Co4GeSi3 (Pm) | PBE | formation energy: -0.4 eV/atom
Ga3PAs2 (Imm2) | PET-MAD-S 1.6 (machine-learned potential) | volume: 22 Å³/atom
famatinite Cu3SbS4 (I-42m), +1.5% biaxial strain in the (100) plane | LDA | volume: 19 Å³/atom; vs lab value: unstrained Cu3SbS4 (I-42m): volume = 19.55 Å³/atom (diffraction)
AlIn2P2As (I-4m2) | HSE06@PBE | theoretical smallest direct gap: 1.630 eV
In2AlAs3 (Cc), -2% biaxial strain in the (010) plane | PET-OMAD-S (machine-learned potential) | energy relative to the unstrained cell: 7.134 meV/atom | mean in-plane stress, positive in tension: -2.194 GPa
fcc ruthenium | TPSS | volume: 14 Å³/atom; vs lab value: Ru (P63/mmc): volume = 13.57 Å³/atom (diffraction)
ZnSnBi2 (R3m), +4.5% shear strain between [11-20] and [0001] | MS2 | theoretical band gap: 0.0 eV
Hf4TiO10 (C2/m) | PBE (remark: doubtful) | hole mass (harmonic mean over directions): 0.723 m_e
NbMoN2 (P-3m1), -1% biaxial strain in the (0001) plane | r2SCAN | strain normal to the (0001) plane: 0.492 %
TaW2MoC4 (Amm2) | PET-OMat-S (machine-learned potential) | formation energy: -0.2 eV/atom
Ti2FeSeS2 (C2) | r2SCAN (remark: doubtful: it includes the strain energy of another functional's geometry) | formation energy: -1.0 eV/atom
cadmium sulfide (CdS) (Cmcm), on the lattice of MnS | PET-OMat-S+D3(BJ) (machine-learned potential) (remark: doubtful) | shear modulus (Hill average): 9.09 GPa | Young's modulus (Hill average): 25.94 GPa | Poisson's ratio (Hill average): 0.427 | longitudinal speed of sound in a polycrystal: 3.593 km/s | transverse speed of sound in a polycrystal: 1.279 km/s | elastic Debye temperature: 155.4 K; vs lab value: unstrained CdS (P63mc): Young's modulus = 41 GPa (polycrystal, 298 K), longitudinal speed of sound = 4.5 km/s (single crystal, 300 K, piezoelectrically active mode), transverse speed of sound = 1.8 km/s (300 K); unstrained CdS (hexagonal, P63mc): shear modulus = 15 GPa (polycrystal, 293 K), Poisson's ratio = 0.38 (293 K, polycrystal average from single-crystal data); unstrained CdS (wurtzite, P63mc): Debye temperature = 215 K (calorimetric, low-temperature limit)